Crystal  Space group  Case  measured  Method  Remark  Result
TiCuAl3  P3m1  (11-20)-oriented surface, 4.2-Å-thick slab  -  DFT-PBEsol  -  surface energy 1.4 J/m2
CdZn4Se5  I-4m2  (100)-oriented surface, 4.1-Å-thick slab  -  MACE-MPA-0 (machine-learned potential)  -  surface energy 0.2 J/m2
TaWSe4  P-6m2  neutral V(Ta), 24-atom supercell, referenced to the pure elements  -  PBE+D3(BJ)  -  formation energy 4.0 eV
GST124  R3m  ultrathin sheet, 1-layer slab  -  DFT-HSE06  -  theoretical band gap 0.5 eV
Ga5As4Sb  Cm  neutral Ga(As) (site 2 of 4), 30-atom supercell, referenced to the pure elements  -  DFT (LDA)  doubtful: it includes the strain energy of another functional's geometry  formation energy 1.5 eV
platinum dibismuthide  I4/mmm  -  PtBi2 (cubic beta phase, Pa-3): Debye temperature 199 K (single crystal, calorimetric, relaxation calorimetry)  DFT-PBEsol  -  elastic Debye temperature 132.1 K
K4SnTe4  P-43m  As substituting for Te, 12.5% As  -  DFT (LDA)  -  net spin moment of the cell 1 μB; largest spin moment on one atom 0.795 μB
α-cristobalite-like carbon dioxide  P41212  (001)-oriented surface, 4.2-Å-thick slab  -  DFT-HSE06  -  theoretical smallest direct gap 7.589 eV
InAl4P3As2  Cm  neutral V(P) (next to 3 Al and 1 In), 30-atom supercell, referenced to the pure elements  -  revPBE  doubtful: it includes the strain energy of another functional's geometry  formation energy 3.4 eV
InGaSe2  P-3m1  -  -  DFT-HSE06  -  theoretical band gap 1.2 eV
brookite (titanium dioxide)  -  (010)-oriented surface, 9.3-Å-thick slab  TiO2 (brookite, Pbca): mean surface energy 1 J/m² (calorimetry)  Buckingham (force field)  -  surface energy 2.2 J/m2
In2GaAs3  Imm2  (100)-oriented surface, 6.3-Å-thick slab  -  PBE+D3  -  electron affinity 4.5 eV
Pt2SSe3  Pm  sheet, 2 layers  -  optB88-vdW  -  theoretical smallest direct gap 0.980 eV
α-TiPt  -  (100)-oriented surface, 13.7-Å-thick slab  -  DFT-r2SCAN  -  work function 4.1 eV
rutile-type iridium oxide  -  (100)-oriented surface, 11.2-Å-thick slab  -  DFT-PBEsol  -  mean distance to the nearest neighbour 1.951 Å; distance between the film's outermost nuclei 10.88 Å; shortest distance between two atoms 1.941 Å
HfTa2Si6  C222  neutral Ta(Hf), 36-atom supercell, referenced to the pure elements  -  SCAN  doubtful: it includes the strain energy of another functional's geometry  formation energy 0.3 eV
NiCu3  Pmmm  (110)-oriented surface, 8.2-Å-thick slab  -  DFT (LDA)  doubtful  density of states within about 0.2 eV of the Fermi level 0.595 states/eV per atom
dolomite-type MgCdC2O6  -  Li(Mg), on 1 of 4 sublattice sites  -  DFT-PBE  -  net spin moment of the cell 1 μB; largest spin moment on one atom 0.039 μB
Sc2AlN3  Immm  -  -  PET-OMat-S (machine-learned potential)  -  volume 11 Å³/atom
C  R-3  (10-11) surface, 13.4 Å film, hydrogen-capped  bulk C (diamond, Fd-3m): smallest direct gap 7.3 eV (298 K)  r²SCAN+D3(BJ)-ATM  -  theoretical smallest direct gap 4.582 eV
TiAl  P-6m2  W substituting for Ti, 1 in 18  -  DFT-PBE  -  density of states within about 0.4 eV of the Fermi level 1.022 states/eV per atom
Cu2InAlO4  C2/m  -  -  DFT-PBEsol  doubtful  mean electronic relative permittivity 5.493; long-wavelength refractive index (mean over directions) 2.344
rhombohedral BiFeO3  R3c  Sn substituting for Fe, 1 in 6  -  DFT-PBE  -  lattice constant a 5.690 Å; lattice constant c 14.14 Å; mean distance from the doped site to its 6 nearest neighbours 2.096 Å; change in volume per atom 2.946 %
CdHg2Zn2Te5  Cm  (010)-oriented surface, 4.4-Å-thick slab  -  DFT-PBE  -  electron affinity 2.8 eV